Simulation summary

LiMgPtSb (space group F4̄3m), Mg_Li⁰, supercell size: 32 atoms by r2SCAN → N(E) within ~0.4 eV of EF 0.207 states/eV per atom
ClIK₂O₆ (space group Pm) by MACE-MPA-0 (machine-learned potential) → GH 7.97 GPa, VRH Young's modulus 20.46 GPa, ω_max(Γ) of the simulation cell 902.0 cm-1, isotropic Poisson ratio (VRH) 0.283, isotropic aggregate VP 3.095 km/s, polycrystalline transverse sound velocity 1.703 km/s
layered perovskite strontium orthotitanate, Pb_Ti, substituted fraction x = 1/5 by HSE06 → calculated largest Eg near the Fermi energy 4.046 eV, calculated energy gap between occupied and unoccupied states 4.046 eV; vs measured: undoped Sr2TiO4 (I4/mmm): band gap 3.52 eV (powder, 295 K, diffuse reflectance)
CrSiTe₃ (chromium silicon telluride) (space group R3̄), free-standing 2D crystal, 2L by rSCAN → maximum atom-resolved spin moment 3.311 μB
NiAs-type aluminum phosphide(101̄0) slab (space group P6₃/mmc), 18.6 Å thin film by PET-OMat-S (machine-learned potential) → surface energy per unit area 0.90 J m⁻²
F₆K₃La(010) slab (space group C2/m), 6.7 Å thin film by HISS+SOC → ionisation energy 9.34 eV
LaRhSn5 (space group P4/mmm), neutral Rh-on-La antisite, 28-atom cell by optB86b-vdW → N(E) within ~0.4 eV of EF 0.460 states/eV per atom
VMo6 (space group R-3m), (0001) surface, 18.8 Å film by HSE06 → calculated energy band gap 0.00 eV
Ir₈W(001) slab (space group I4/mmm), 7.7 Å thin film by HISS (remark: doubtful: it includes the strain energy of another functional's geometry) → surface energy per unit area 3.97 J m⁻²
MnHgTe2 (space group R-3m), (11-20) surface, 3.8 Å film by HSE06 → electron affinity χ 4.00 eV
Y3AlO (space group R-3m), Sn substituting for Al, 1 in 7 by PBEsol → N(E) within ~0.4 eV of EF 0.605 states/eV per atom
Al₅As₅GaP (space group R3), Al_As⁰ (site 2 of 3), 24-atom supercell, elemental reference states by r2SCAN → defect formation enthalpy ΔHf 3.83 eV
Al₂AsInP₂(100) slab (space group I4̄m2), 6.0 Å thin film by r²SCAN+D4 → electron affinity χ 4.84 eV
TiMo2RuN4 (space group P-3m1), F substituting for N (next to 3 Mo and 3 Ru), 1 in 16 by HSE06 → N(E) within ~0.4 eV of EF 0.337 states/eV per atom
Ba2AgB2O6 (space group C2/m), neutral Ag vacancy, 66-atom cell, from the pure elements by HSE06 (remark: doubtful: it includes the strain energy of another functional's geometry) → defect formation enthalpy ΔHf 0.65 eV
As₂Ca₂Pt, (001)-oriented film, thickness ≈ 10 Å, indices referred to the ordered cell, P substituted for the outermost As by r2SCAN → work function φ 4.09 eV
Ag2CdSnTe2SSe (space group P1) by r2SCAN → energy at which optical absorption first reaches 10 per micrometre 1.509 eV, reflectance at 589 nm 26.15 %, index of refraction at 589 nm 2.857, optical constant k at λ = 589 nm 0.773, index of refraction at 193 nm 1.741, optical constant k at λ = 193 nm 1.980
ordered SrSe₀.₂₅Te₀.₇₅ (space group Cmmm) by r2SCAN → E_f -2.11 eV per atom
F₆FeY, free-standing 2D crystal by HSE12 → electron affinity χ 5.00 eV
AlFe₂Mn (space group F4̄3m) by PBEsol (remark: doubtful) → N(E) within ~0.4 eV of EF 0.872 states/eV per atom, spin polarization ratio near the Fermi energy 16.63 %, maximum atom-resolved spin moment 2.178 μB
Hf₃InTi₂(010) slab (space group Cmmm), 6.6 Å thin film by SOGGA → N(E) within ~0.2 eV of EF 2.092 states/eV per atom
Cd₃Mg₃S₂Se₄ (space group P3m1), Al_Cd (next to 3 S and 1 Se), substituted fraction x = 1/12 by PBEsol (remark: doubtful: the moment doesn't fit the electron count, so bands are partly filled on this k-mesh) → net spin magnetic moment per cell 0.556 μB, maximum atom-resolved spin moment 0.035 μB
Mg₆Sr₂Zn₃(101̄0) slab (space group P6̄2m), 7.4 Å thin film by HSE12s → work function φ 3.20 eV
Co₂Cu₂Ni₃ (space group I4mm), V_Co⁰ (next to 4 Co and 8 Ni), 35-atom supercell, elemental reference states by r2SCAN → defect formation enthalpy ΔHf 1.75 eV
C₃La₂MoW (space group Cm) by PBEsol (remark: without LO-TO splitting) → highest optical phonon frequency at Γ 679 cm-1
Pb₄S₅Se₂Sn₃ (space group Cm), Pb_Sn⁰ (site 1 of 3), supercell size: 42 atoms by rev-vdW-DF2 (remark: doubtful: the cells may differ in a second way, such as a distortion that only some of them made, so their differences needn't come from the stated change) → calculated energy gap between occupied and unoccupied states 0.138 eV
ordered SrMg₀.₅Zn₀.₅(110) slab (space group Fm3̄m), 11.2 Å thin film by SevenNet-0 (machine-learned potential) → surface energy per unit area 0.23 J m⁻²
Au₂U(101̄0) slab (space group P6/mmm), 8.3 Å thin film by GAM (remark: not the ground state) → work function φ 4.49 eV
AsBi₂Hf₄P (space group P3̄m1), Hfᵢ⁰, 32-atom supercell, elemental reference states by PBEsol → defect formation enthalpy ΔHf 4.05 eV
beta-strontium orthosilicate, Ba_Sr (8-fold site), substituted fraction x = 1/8 by PBEsol+D3(BJ) → calculated largest Eg near the Fermi energy 4.471 eV, calculated energy gap between occupied and unoccupied states 4.471 eV
SiS2 (space group P21/c), Pd substituting for Si, 1 in 12 by r²SCAN+rVV10 (remark: doubtful: it includes the strain energy of another functional's geometry) → substitution energy E_sub 3.39 eV
Au₂NiSb₆ (space group P3̄1m), Xeᵢ⁰, supercell size: 27 atoms by r²SCAN+SOC → N(E) within ~0.4 eV of EF 0.418 states/eV per atom